First-principles data

| Formula | Space group | Case | Theory | Remark | Volume per atom [A^3/atom] | measured |
|---|---|---|---|---|---|---|
| Fe5CoRh2 | P42/mmc | - | PBEsol | - | 12.1 | - |
| Cd4ZnS5 | I-4m2 | (001) biaxial strain, ε = -2.4% | BEEF-vdW | - | 24.8 | - |
| Cr2MoVN4 | P-6m2 | (0001) biaxial strain, ε = -1.5% | MACE-MPA-0 (machine-learned potential) | - | 8.8 | - |
| Rb2PbTe2 | Ibam | (001) biaxial strain, ε = +1.5% | HSE06 | - | 48.7 | - |
| Li2BeSi | F-43m | - | PET-OMAD-S (machine-learned potential) | - | 11.6 | - |
| Ag9Li | Pmmm | - | PET-MAD-S 1.6 (machine-learned potential) | - | 17.2 | - |
| CuCPS | R3m | - | AM05 | - | 19.3 | - |
| CoNiSi4 | Pmmn | (100) biaxial strain, ε = -1.5% | MACE-MPA-0 (machine-learned potential) | - | 12.9 | - |
| WRu3 | Imm2 | -1.5% [001] uniaxial strain | PET-OMAD-S (machine-learned potential) | - | 13.8 | - |
| MoNi7 | P-6m2 | - | optB86b-vdW | - | 11.1 | - |
| Ge3Cl8 | F-43c | - | r²SCAN+D3(BJ) | - | 29.8 | - |
| tetragonal strontium stannate | I4/mcm | 6 GPa | PET-OMat-S (machine-learned potential) | - | 13.2 | SrSnO3 (Pnma) at ambient pressure: volume 13.07 Å³/atom (diffraction) |
| α-iron(III) oxide | - | - | MACE-MPA-0 (machine-learned potential) | - | 10.9 | volume 10.04 Å³/atom (diffraction) |
| Ni5Co2SiGe3 | P3m1 | - | r²SCAN | - | 11.9 | - |
| TaCo3 | I4/mmm | - | HSEsol | doubtful: a missing or small moment may come from starting with too little spin, or none | 11.3 | TaCo3 (Pm-3m): volume 12.36 Å³/atom (diffraction) |
| TiNbAs | P4/nmm | - | PET-OMat-S (machine-learned potential) | - | 16.7 | - |